Calculated properties

naquite (iron monosilicide), substitutional osmium impurity at the iron site, 1 in 16 | DFT-r2SCAN | a 4.430 Å | average distance from the dopant site to its 13 nearest neighbors 2.580 Å | relative change in volume per atom 1.845 %
tetragonal BaSr2In (space group P4mm) | DFT-r2SCAN | a 4.239 Å | c-axis lattice parameter 10.56 Å | ρ 3.740 g/cc | mean nearest-neighbour (NN) spacing 3.719 Å | mean nearest-neighbour (NN) distance of indium for a coordination number of 8 3.580 Å
trigonal Pd2Ge (space group P31m), substitutional tin impurity at the palladium site (11-fold site), 1 in 18 | DFT-r2SCAN | a 6.911 Å | c-axis lattice parameter 3.338 Å | average distance from the dopant site to its 11 nearest neighbors 2.867 Å | relative change in volume per atom 1.969 %
monoclinic V5Al3 (space group C2/m), substitutional niobium impurity at the vanadium site (next to 4 Al and 8 V), 1 in 20 | DFT-r2SCAN | a 5.223 Å | cell length b 5.223 Å | c-axis lattice parameter 8.661 Å | average distance from the dopant site to its 12 nearest neighbors 2.765 Å | relative change in volume per atom 1.236 %
AcOCl (space group P4/nmm) | DFT-HSE06 | a 4.248 Å | c-axis lattice parameter 7.127 Å | ρ 7.190 g/cc | mean nearest-neighbour (NN) spacing 2.726 Å | separation of the closest pair of atoms 2.469 Å; vs experimental value: a = 4.25 Å (PbFCl type), density 7.23 g/cm³ (tetragonal)
NbRh (space group Pmma) | DFT-r2SCAN | a 13.66 Å | cell length b 2.848 Å | c-axis lattice parameter 4.823 Å
tetragonal V2NiCu (space group P4/mmm) | DFT-r2SCAN | a 2.504 Å | c-axis lattice parameter 7.613 Å | ρ 7.799 g/cc | mean nearest-neighbour (NN) spacing 2.504 Å | separation of the closest pair of atoms 2.504 Å
monoclinic Sr6AgIn (space group C2/m) | DFT-r2SCAN | a 8.206 Å | cell length b 8.206 Å | c-axis lattice parameter 11.16 Å
monoclinic Ru4Al23Pb (space group Cm) | DFT-r2SCAN | a 9.951 Å | cell length b 17.96 Å | c-axis lattice parameter 6.620 Å
NbSe5, substitutional tellurium impurity at the selenium site (next to 1 Nb and 2 Se) in a sheet, 1 in 30 | DFT-PBEsol | a 3.467 Å | cell length b 12.54 Å | z_max − z_min of the atomic positions 4.782 Å | average distance from the dopant site to its 3 nearest neighbors 2.721 Å | relative change in area per atom 1.074 %
orthorhombic V4GaC2 (space group Cmcm) | DFT-r2SCAN | a 3.044 Å | cell length b 9.899 Å | c-axis lattice parameter 10.40 Å
monoclinic chromium phosphorus tetrasulfide (space group C2/m) | r²SCAN+rVV10 | a 10.88 Å | cell length b 7.269 Å | c-axis lattice parameter 6.152 Å | ρ 2.886 g/cc | mean nearest-neighbour (NN) spacing 2.104 Å | angle β between the conventional lattice vectors a and c 92.09 degrees; vs experimental value: a = 10.857, b = 7.248, c = 6.142 Å (powder X-ray diffraction, on the paper's own axes); CrPS4 (C2): density 2.88 g/cm³ (directly measured density)